Computed values

CsBr in P63/mmc
functional: DFT (LDA)
remark: without LO-TO splitting
maximum zone-center phonon frequency (no LO-TO splitting): 94 cm^-1
measured: CsBr (Pm-3m): highest zone-centre phonon 76.39 cm⁻¹ (measured phonon dispersion)

Au3Ge in Pm-3m, no. 221
functional: LDA (VWN)
remark: doubtful
average band velocity magnitude at EF: 8.829 10⁵ m/s

ZnCd4S2Se3 in R3m, -2% biaxial strain in the (0001) plane
functional: r²SCAN+rVV10
calculated bandgap: 0.97 eV

Sc2CuAg2 in I4/mmm, no. 139
functional: DFT-r2SCAN
DOS near EF (about ±0.4 eV): 0.644 states/eV per atom
max. Γ phonon freq. (computed cell): 234.8 cm^-1

MgZnC4N4S4 in I-4, no. 82
functional: TM
remark: doubtful: it relaxed to a cell whose proportions differ from the given one's by over 8%
V/N: 17.5 A^3/atom

NaAlSnTeSe3 in P1, no. 1, 6 GPa
functional: DFT-r2SCAN
V/N: 25.3 A^3/atom

Ca2LaGaN in P4/mmm
functional: PET-MAD-S 1.6 (machine-learned potential)
c44: 39.15 GPa
Poisson's ratio from the Hill-averaged bulk and shear moduli: 0.247
polycrystalline longitudinal sound velocity: 5.084 km s⁻¹
polycrystalline shear wave velocity: 2.948 km s⁻¹
ΘD (elastic): 339.1 K

Nb2Pt in I4/mcm, no. 140
functional: DFT-r2SCAN
resistivity ρ at 300 K: 54.1 μΩ cm

YMoO3 in Pnma, no. 62, [001] axis strained uniaxially by +1.2%
functional: DFT-r2SCAN
remark: not the ground state
maximum spin magnetic moment on a single atom: 1.918 μB
strain energy Es: 0.830 meV/atom
uniaxial stress σ (positive in tension): 1.834 GPa

ScFBrI in R3m, no. 160
functional: r²SCAN+D3(BJ)
V/N: 23.2 A^3/atom

Sb4AlNAs4 in I-4, no. 82, [110] axis strained uniaxially by +1%
functional: DFT-PBEsol
remark: without LO-TO splitting
maximum zone-center phonon frequency (no LO-TO splitting): 383 cm^-1

WRh2Al in I4/mmm, on the lattice of TaRh2Al
functional: DFT-r2SCAN
resistivity–mean free path product in the basal plane: 8.169 10⁻¹⁶ Ω m²
ρ0 × λ (∥ c): 9.653 10⁻¹⁶ Ω m²

Mg4SnSe2Te3 in R3m, no. 160
functional: PET-OMat-S (machine-learned potential)
remark: without LO-TO splitting
maximum zone-center phonon frequency (no LO-TO splitting): 277 cm^-1

BaSrCaSiCl2 in Imm2, no. 44
functional: DFT-HSE06
mixing energy relative to Ba2SrSiCl2 and SrCa2SiCl2 in the Immm structure: 12.20 meV/atom

V in Im-3m, +0.75% uniaxial strain along [111]
functional: MEAM (force field)
V/N: 14.0 A^3/atom
measured: unstrained V (Im-3m): volume 13.72 Å³/atom (diffraction)

Ru4S3OCl4 in P3m1
functional: rVV10
total magnetic moment per atom: 0.08 Bohr magnetons per atom

CaCdBi in I4/mmm
functional: optB86b-vdW
DOS near EF (about ±0.2 eV): 0.259 states/eV per atom

2H-SnS2 in P-3m1, +0.75% shear strain between [1-100] and [0001]
functional: PET-MAD-S 1.6+D3(BJ) (machine-learned potential)
frequency of the lowest Γ-point optical mode (negative values denote imaginary frequencies): 203.0 cm^-1
orientation-averaged phonon thermal conductivity at 300 K: 10.27 W/mK
lattice thermal conductivity perpendicular to the c axis at 300 K: 14.56 W/mK
c-axis component of the lattice thermal conductivity tensor at 300 K: 1.690 W/mK
isotropic average of the lattice thermal conductivity tensor at 300 K in the absence of isotopic disorder: 10.50 W/mK
measured: SnS2 (P-3m1): thermal conductivity 3.45 W/(m K) (nanostructure, 16 nm, in the basal plane, 295 K, microfabricated thermoelectric measurement platform)

Y2S2Te in P-3m1
functional: optB88-vdW
frequency of the lowest Γ-point optical mode (negative values denote imaginary frequencies): 86.58 cm^-1

Ti6PtSn2 in P-62m, no. 189
functional: DFT-PBEsol
frequency of the lowest Γ-point optical mode (negative values denote imaginary frequencies): 93.98 cm^-1

YRu2Ge2 in I4/mmm, no. 139
functional: MACE-MPA-0 (machine-learned potential)
V/N: 18.2 A^3/atom
measured: volume 17.56 Å³/atom (diffraction)

Pd4Ag4AlGa in Cmmm, no. 65
functional: DFT-PBEsol
formation energy from the elements: -0.43 eV per atom

SrPtP in P63/mmc, no. 194
functional: PET-OMAD-S (machine-learned potential)
K0: 87 GPa

Sc2PSe in P4/mmm, no. 123
functional: DFT-PBEsol
formation energy from the elements: -1.67 eV per atom

La2CoGaSb in P4/mmm
functional: MACE-MPA-0 (machine-learned potential)
K0: 54 GPa

VAg3Au in Cmcm, no. 63
functional: AM05
remark: not the ground state; doubtful
DOS near EF (about ±0.4 eV): 0.742 states/eV per atom

ScGa2AlSb4 in C2/m
functional: DFT-PBEsol
K0: 62 GPa

Ti2CB in P-3m1, no. 164
functional: DFT-HSE06
calculated bandgap: 0.00 eV

Ni3Zn2Al in Cmmm, no. 65
functional: DFT-HSE06
V/N: 11.8 A^3/atom

CaS3 in Aea2
functional: vdW-DF3-opt2
formation energy from the elements: -1.18 eV per atom

SrLaPd6Au4 in Immm, no. 71
functional: MACE-MPA-0 (machine-learned potential)
remark: without LO-TO splitting
maximum zone-center phonon frequency (no LO-TO splitting): 204 cm^-1

Hf2H4SeS3 in Cm
functional: r²SCAN+D3(BJ)
remark: doubtful
electron effective mass: 0.62 m₀